Simulation summary

Within DFT-HSE06, Hf₄MnGa (P4/mcc) is found to have a volume of 20 A^3/atom.

B1 cadmium oxide was studied in MS2, where its volume equals 13 A^3/atom. In the lab, it shows a volume of 12.94 Å³/atom (diffraction).

Nb₂W₅ (R3̄m) (+2% (112̄0) biaxial strain) was studied in DFT-r2SCAN, where its volume equals 17 A^3/atom.

ZrSi2 (Cmcm) was studied in DFT-r2SCAN, where its volume equals 17 A^3/atom. In the lab, it shows a volume of 16.71 Å³/atom (diffraction).

Within DFT-PBEsol, Cu3Au-type TiIr₃ (under 2 GPa) is found to have a volume of 14 A^3/atom. When TiIr3 (Pm-3m) at ambient pressure is measured, the volume is 14.21 Å³/atom (diffraction).

In₃GeN (Pm3̄m) (under 12 GPa) was studied in DFT (LDA), where its volume equals 17 A^3/atom.

HfZrTaS6 (P3m1) (at 0.5 GPa) was studied in r2SCAN+D3(BJ), where its volume equals 21 A^3/atom.

Within PET-OMat-S (machine-learned potential), Ta₂V₂CrRh (P2/m) is found to have a volume of 15 A^3/atom.

Within r2SCAN+SOC, BaSrZn2 (R3m) is found to have a volume of 37 A^3/atom.

MgPt₆Ga (P4/mmm) was studied in MACE-MPA-0 (machine-learned potential), where its volume equals 15 A^3/atom.

MgLa3S (Pmmm) was studied in MS0, where its volume equals 33 A^3/atom.

SrPbW2O8 (I-4) was studied in GAM, where its volume equals 16 A^3/atom.